Compound & Space group & Case & observed & Functional & Remark & Result \\
\hline
TaNi3 intermetallic & #59 & uniaxial [010] strain of -1.2% & - & PET-OMat-S (machine-learned potential) & - & E(ε) − E(0) 1.817 meV/atom; σ_uniaxial (tensile > 0) -3.959 GPa \\
ordered Sn0.25Si0.25Ge0.5 & #160 & ε_biax = +1% in the (0001) plane & - & PBE & - & density of states within about 0.2 eV of the Fermi energy 0.057 states/eV per atom; E(ε) − E(0) 1.868 meV/atom; average in-plane stress (tensile positive) 1.256 GPa \\
ordered Sn0.5Si0.5C & #160 & ε_biax = +0.8% in the (0001) plane & - & PET-OMAD-S (machine-learned potential) & - & lowest zone-center optical phonon frequency (negative if imaginary) 169.6 cm⁻¹ \\
BaCl2 (barium chloride) & #62 & lattice fixed to that of BaBr2 & - & r2SCAN & - & calculated band gap 5.76 eV \\
ordered AlP0.75Sb0.25 & #160 & uniaxial [0001] strain of -2% & - & GFN1-xTB (tight binding) & - & volume per atom 22.0 A^3/atom \\
rock-salt ZrN & Fm-3m & - & bulk modulus = 216 GPa (single crystal, from measured single-crystal elastic constants) & r2SCAN & - & bulk elastic modulus 264 GPa \\
orthorhombic Cu2GeSe3 & - & - & band gap = 0.78 eV & r2SCAN & - & calculated band gap 0.00 eV \\
Y2ScNb intermetallic & #25 & - & - & PBEsol & - & density 5.292 g cm⁻³; average nearest-neighbor distance 3.065 angstrom; cell length a 3.252 angstrom; b-axis lattice constant 5.113 angstrom; lattice constant c 5.958 angstrom; average distance from the Sc site to its 12 nearest neighbors 3.258 angstrom \\
Mg2HgSeTe2 & #156 & ε_biax = +1.2% in the (0001) plane & - & PBEsol & - & lowest zone-center optical phonon frequency (negative if imaginary) 23.79 cm⁻¹ \\
PbMnI4 (lead manganese iodide) & #166 & +1% equibiaxial strain in (0001), other strain components zero & - & LDA+U & - & largest single-site spin moment (m_max) 4.556 μB \\
orthorhombic SiSe2 & Ibam & - & - & PBEsol+D3 & doubtful: it relaxed to a cell whose proportions differ from the given one's by over 8% & directionally averaged hole effective mass (harmonic mean) 1.005 m0 \\
Si2GeN4 & #11 & - & - & PET-OMAD-S+D3(BJ) (machine-learned potential) & - & lowest zone-center optical phonon frequency (negative if imaginary) 132.5 cm⁻¹ \\
NbNO5 & #129 & - & - & PBEsol & - & density 4.185 g cm⁻³; cell length a 6.155 angstrom; average distance from the N site to its 4 nearest neighbors 1.359 angstrom \\
Co2CuAg intermetallic & #156 & - & - & LAK & - & density of states within about 0.2 eV of the Fermi energy 0.553 states/eV per atom; largest single-site spin moment (m_max) 2.011 μB \\
HfNbV2O8 & P2 & spins ferromagnetic & - & HSE06 & - & magnetic moment 0.25 Bohr magnetons per atom \\
ZnSiO3 & #160 & - & ZnSiO3 (phase not stated): formation enthalpy = -1262 kJ/mol & r²SCAN+D3(BJ) & - & E_form -1.86 eV atom⁻¹ \\